CoMoPt2 (Cmcm)
functional: PBEsol
ρ: 16.42 g/cm3
average nearest-neighbour interatomic distance: 2.630 Å
a: 5.338 Å
b-axis length: 9.443 Å
cell length c: 4.375 Å
mean distance between the platinum site and the 12 closest atoms: 2.700 Å

Sc2O3 (Pbcn)
functional: r²SCAN
ρ: 4.019 g/cm3
average nearest-neighbour interatomic distance: 2.073 Å
a: 7.758 Å
b-axis length: 5.346 Å
cell length c: 5.496 Å
mean distance between the scandium site and the 6 closest atoms: 2.140 Å
expt.: Sc2O3 (Ia-3): density 3.864 g/cm³ (powder, given as specific gravity)

rock-salt OY
functional: r²SCAN
ρ: 6.317 g/cm3
average nearest-neighbour interatomic distance: 2.398 Å
a: 4.796 Å
mean distance between the oxygen site and the 6 closest atoms: 2.398 Å
expt.: a = 4.878 Å (powder, XRD refinement)

CePdSi (P6_3/mmc)
functional: r²SCAN
ρ: 7.406 g/cm3
average nearest-neighbour interatomic distance: 2.692 Å
a: 4.273 Å
cell length c: 7.788 Å
mean distance between the palladium site and the 3 closest atoms: 2.467 Å

Nb6AlGa (P-4m2)
functional: r²SCAN
ρ: 7.864 g/cm3
average nearest-neighbour interatomic distance: 2.644 Å
a: 5.178 Å
cell length c: 10.30 Å
avg. 1NN shell distance (Nb site): 2.998 Å

YbH4P2 (I41/amd)
functional: HSE06
ρ: 3.451 g/cm3
average nearest-neighbour interatomic distance: 1.640 Å
a: 5.973 Å
cell length c: 12.89 Å
mean distance between the phosphorus site and the 2 closest atoms: 1.414 Å

AlBP3Sb (Imm2)
functional: r²SCAN
ρ: 3.431 g/cm3
average nearest-neighbour interatomic distance: 2.182 Å
a: 3.230 Å
b-axis length: 3.578 Å
cell length c: 21.15 Å
mean distance between the antimony site and the 4 closest atoms: 2.884 Å

LiLuNaS4Sb (P2/m)
functional: HSE06
ρ: 4.466 g/cm3
average nearest-neighbour interatomic distance: 2.724 Å
a: 6.789 Å
b-axis length: 3.884 Å
cell length c: 6.799 Å
β (conventional cell): 109.4 deg

InSc2 (I4/mmm)
functional: r²SCAN
ρ: 4.848 g/cm3
average nearest-neighbour interatomic distance: 3.124 Å
a: 3.278 Å
cell length c: 13.05 Å
mean distance between the indium site and the 8 closest atoms: 3.124 Å

Pb2STe (C2/m)
functional: HSE06
ρ: 7.861 g/cm3
average nearest-neighbour interatomic distance: 3.069 Å

Bi4PSc5 (Immm)
functional: r²SCAN
ρ: 7.126 g/cm3
average nearest-neighbour interatomic distance: 2.883 Å
a: 4.099 Å
b-axis length: 5.913 Å
cell length c: 20.99 Å
mean distance between the phosphorus site and the 6 closest atoms: 2.798 Å

Li7Pt (Fm-3m), biaxially strained by +1% in the (001) plane
functional: r²SCAN
ρ: 3.249 g/cm3
average nearest-neighbour interatomic distance: 2.792 Å
minimum distance from Li to its nearest neighbors: 2.792 Å
maximum distance from Li to its first-shell neighbors: 2.826 Å
out-of-plane strain ε⊥ for the (001) orientation: -1.434 %

Sr2MnGe2OS6 (P-421m), spins alternating (100) planes
functional: r²SCAN
ρ: 3.426 g/cm3
average nearest-neighbour interatomic distance: 2.230 Å
expt.: Sr2MnGe2OS6 (tetragonal, P-421m): density 3.45 g/cm³ (X-ray density)

AlMn3Ta2 (P4/mmm)
functional: r²SCAN
ρ: 10.41 g/cm3
average nearest-neighbour interatomic distance: 2.647 Å
a: 3.058 Å
cell length c: 9.446 Å
mean distance between the tantalum site and the 8 closest atoms: 2.686 Å

In5LaLi (P4/mmm)
functional: r²SCAN
ρ: 6.706 g/cm3
average nearest-neighbour interatomic distance: 2.989 Å
a: 4.826 Å
cell length c: 7.655 Å
mean distance between the lithium site and the 8 closest atoms: 2.846 Å

Fe5GaZn2 (P4/mmm)
functional: PBEsol
ρ: 8.447 g/cm3
average nearest-neighbour interatomic distance: 2.548 Å
a: 5.103 Å
cell length c: 7.243 Å
mean distance between the zinc site and the 8 closest atoms: 2.553 Å

BGa2InSb4 (P-4m2)
functional: r²SCAN
ρ: 5.688 g/cm3
average nearest-neighbour interatomic distance: 2.574 Å
a: 4.231 Å
cell length c: 12.26 Å
mean distance between the antimony site and the 4 closest atoms: 2.618 Å

As2TeSeBr2 (P1)
functional: rVV10
ρ: 4.921 g/cm3
average nearest-neighbour interatomic distance: 2.663 Å
a: 7.433 Å
b-axis length: 7.530 Å
cell length c: 7.953 Å

Cr3P2 (P4/mbm)
functional: PBEsol
ρ: 6.312 g/cm3
average nearest-neighbour interatomic distance: 2.301 Å
a: 5.888 Å
cell length c: 3.307 Å
avg. 1NN shell distance (P site): 2.265 Å

C3Ge12Si (R3m)
functional: r²SCAN
ρ: 5.274 g/cm3
average nearest-neighbour interatomic distance: 2.199 Å
a: 3.725 Å
cell length c: 73.56 Å
mean distance between the carbon site and the 4 closest atoms: 2.165 Å

As4B5In2P3 (R3m), at 3 GPa
functional: r²SCAN
ρ: 5.151 g/cm3
average nearest-neighbour interatomic distance: 2.149 Å
mean distance between the boron site and the 4 closest atoms: 2.015 Å

SiTa8 (I4/mmm)
functional: r²SCAN
ρ: 15.54 g/cm3
average nearest-neighbour interatomic distance: 2.795 Å
a: 9.570 Å
cell length c: 3.443 Å
mean distance between the silicon site and the 14 closest atoms: 2.979 Å

C3GeSi2 (Cm), 33% unlike-species pairs, Cm ordering
functional: r²SCAN
ρ: 4.206 g/cm3
average nearest-neighbour interatomic distance: 1.896 Å
a: 31.20 Å
b-axis length: 3.128 Å
cell length c: 5.415 Å
β (conventional cell): 99.98 deg

Ba3YZn4 (P4/mmm)
functional: PBEsol
ρ: 5.515 g/cm3
average nearest-neighbour interatomic distance: 3.220 Å
a: 3.834 Å
cell length c: 15.61 Å
mean distance between the yttrium site and the 8 closest atoms: 3.059 Å